Calculated properties

Crystal  Symmetry  Case  Functional  Remark  Result  experiment
Ba2BiTaO6  C2/m  +1% biaxial strain in the (100) plane  GGA-PBEsol  -  lowest Γ-point phonon frequency excluding acoustic modes (imaginary reported as negative) 53.40 cm^-1; mean high-frequency relative permittivity 5.689; static refractive index n(0) averaged over directions 2.385  -
Ga₂CuAgO₄  P6̄m2, hexagonal  -2.4% biaxial strain in the (0001) plane  HSE06  -  lowest Γ-point phonon frequency excluding acoustic modes (imaginary reported as negative) 42.66 cm^-1  -
BiAg₃Te₄  I4̄2m, tetragonal  -  PET-OMAD-S (machine-learned potential)  -  elastic tensor component C44 9.97 GPa; Poisson's ratio from the Hill-averaged bulk and shear moduli 0.423; polycrystalline P-wave velocity 2.825 km s⁻¹; polycrystalline shear wave velocity 1.033 km s⁻¹; θD^el 109.0 K  -
ordered Mg₀.₅Hg₀.₅S  R3̄m, rhombohedral  -  r²SCAN+D3(BJ)  -  lowest Γ-point phonon frequency excluding acoustic modes (imaginary reported as negative) 83.13 cm^-1; mean high-frequency relative permittivity 5.440; static refractive index n(0) averaged over directions 2.332; Δn (ne − no) 0.829  -
PtRu₂Ta  C2/m, monoclinic  -  GGA-PBEsol  -  V/N 15 Å³/atom  -
SrZn2As2  P-3m1  -  SevenNet-0 (machine-learned potential)  -  V/N 23 Å³/atom  -
η-Sn₄Au  Ccce, orthorhombic  +1.5% uniaxial strain along [100]  HSE06  -  theoretical energy gap 0.0 eV  -
Cu₅Rh  P4/mmm, tetragonal  -  GGA-PBEsol  -  density 9.889 g/cc; average nearest-neighbour interatomic distance 2.517 Å; lattice constant a 2.584 Å; lattice parameter c 10.58 Å; average distance from the Rh site to its 12 nearest neighbors 2.601 Å  -
W₂BaO₆  C2/m, monoclinic  -  OFR2  -  theoretical minimum vertical band gap 1.399 eV  -
YCsS₂O₈  P3̄m1, trigonal  on the lattice of CsScS2O8  r²SCAN  -  lowest Γ-point phonon frequency excluding acoustic modes (imaginary reported as negative) -115.7 cm^-1; mean high-frequency relative permittivity 2.406; static refractive index n(0) averaged over directions 1.551; Δn (ne − no) 0.004  -
AlScYMg  F4̄3m, cubic  -  WC  -  theoretical energy gap 0.0 eV  -
Ga₂Cu₂MgSr  P3̄m1, trigonal  on the lattice of SrMgAu2Ga2  GGA-PBEsol  -  N(E) within ~0.2 eV of EF 0.394 states/eV per atom; free-carrier plasma energy averaged over all directions 4.921 eV; Drude plasma frequency for light polarized in the basal plane 5.812 eV; free-carrier plasma energy in the c direction 2.256 eV; ρ0λ averaged over transport directions 14.95 10⁻¹⁶ Ω m²; in-plane ρλ product 11.21 10⁻¹⁶ Ω m²  -
MgAl2TiO6  R3  -  BEEF-vdW  -  enthalpy of formation -3.0 eV atom⁻¹  -
MgCd3S4  R3m  -4.5% biaxial strain in the (10-10) plane, other dimensions held  GGA-PBEsol  without LO-TO splitting  highest optical phonon frequency at Γ 403 cm^-1  -
Fr2WOCl5  I4mm  at 2 GPa  r²SCAN  -  theoretical energy gap 0.0 eV  -
ilmenite-type MgGeO3  R-3  +1% uniaxial strain along [0001]  rigid-ion Morse (force field)  -  V/N 10 Å³/atom  unstrained MgGeO3 (R-3): volume 9.67 Å³/atom (diffraction)